Computed values

crystal & symmetry & experiment & method & remark & enthalpy of formation [eV atom⁻¹] \\
\hline
tetragonal Sc-Hf-In compound Sc2HfIn & P4/mmm, #123 & - & PBEsol & - & -0.26 \\
monoclinic Ge2H6Zn & P2_1/c, #14 & - & r2SCAN & doubtful: it includes the strain energy of another functional's geometry & 0.18 \\
monoclinic As2Br2SSe & Pm, #6 & - & PBEsol & doubtful: it includes the strain energy of another functional's geometry & -0.38 \\
monoclinic Ti-Rh-Fe-Co compound Ti3Rh6Fe2Co & C2/m, #12 & - & PET-OMat-S (machine-learned potential) & - & -0.49 \\
hexagonal gold sulfide AuS & P6_3/mmc, #194 & - & r²SCAN+D3(BJ) & - & 0.25 \\
rhombohedral strontium copper fluoride SrCu6F8 & R-3, #148 & - & LAK & doubtful: it includes the strain energy of another functional's geometry & -1.93 \\
trigonal CMo3N5Ti3 & P3m1, #156 & - & HSE06 & doubtful: it includes the strain energy of another functional's geometry & -0.90 \\
orthorhombic Mo-Au compound MoAu5 & Cmmm, #65 & - & optB86b-vdW & not the ground state; doubtful: it includes the strain energy of another functional's geometry & 0.26 \\
orthorhombic AlGa2PSb2 & Imm2, #44 & - & r²SCAN+D4 & - & -0.31 \\
tetragonal CsOS2V2 & P4/mmm, #123 & - & HSE06 & - & -1.86 \\
rhombohedral strontium lead antimonide SrPb2Sb2 & R-3m, #166 & - & r2SCAN & - & -0.57 \\
rhombohedral strontium platinum germanide Sr2PtGe & R3m, #160 & - & HSE06 & - & -0.76 \\
trigonal molybdenum chromium aluminum carbide Mo3CrAl2C2 & P3m1, #156 & - & BEEF-vdW & - & -0.18 \\
hexagonal yttrium copper silver oxide Y2CuAgO4 & P-6m2, #187 & - & r2SCAN & - & -2.59 \\
tetragonal Ti-W-Al compound Ti2WAl & P4/mmm, #123 & - & optPBE-vdW & - & -0.29 \\
monoclinic cadmium mercury zinc telluride Cd3Hg2ZnTe6 & Cm, #8 & - & SCAN & doubtful: it includes the strain energy of another functional's geometry & -0.36 \\
LaTaP2 & R-3m & - & HSE06 & doubtful: it includes the strain energy of another functional's geometry & -1.18 \\
cubic perovskite BaH3Li & - & - & SCAN & - & -0.62 \\
tetragonal CsMg4P2Sb & P4/mmm, #123 & - & mBEEF & - & -0.69 \\
tetragonal La-Ru-Sn compound LaRuSn & P4/nmm, #129 & - & PBEsol & - & -0.53 \\
monoclinic zinc nitride ZnN6 & C2, #5 & ZnN6 (phase not stated): formation enthalpy = 50.8 kcal/mol & PET-MAD-S 1.6+D3(BJ) (machine-learned potential) & - & 0.31 \\
Ag7Al2 & P-3m1 & - & PET-OMat-S (machine-learned potential) & - & -0.05 \\
orthorhombic ordered Sr2Au3Al0.5Ga0.5 & Fmm2, #42 & - & r²SCAN+SOC & doubtful: it includes the strain energy of another functional's geometry & -0.75 \\
triclinic C22H32Te4 & P-1, #2 & - & PBEsol+D3(BJ) & doubtful: it includes the strain energy of another functional's geometry & 0.00 \\
orthorhombic uranium ruthenium boride URuB4 & Cmmm, #65 & - & r2SCAN & doubtful: the cells may be in different spin or electronic states, so their differences needn't come from the stated change & -0.54 \\
tetragonal iron iridium gallium germanide Fe4Ir2GaGe & P-4m2, #115 & - & PET-OMat-S (machine-learned potential) & - & -0.16 \\
orthorhombic ordered Y3RhAl2.5Ga0.5Ge2 & Amm2, #38 & - & PBEsol & - & -0.92 \\
Zn2SnSe4 & I-4 & - & LDA & doubtful: it includes the strain energy of another functional's geometry & -0.48 \\
tetragonal V-Mn-Pt-Al compound VMnPt4Al2 & P4mm, #99 & - & HSE06 & doubtful: it includes the strain energy of another functional's geometry & -1.00 \\
tetragonal Ba-La-Y compound BaLa4Y4 & I4/mmm, #139 & - & SevenNet-0 (machine-learned potential) & - & 0.08 \\
monoclinic Co-Ru compound Co3Ru7 & C2/m, #12 & - & PET-OMat-S (machine-learned potential) & - & 0.16 \\
cubic V-Co-Ga compound VCo2Ga & Fm-3m, #225 & formation enthalpy = -113 kJ/mol (at 298 K, by direct synthesis calorimetry) & LDA & - & -0.35 \\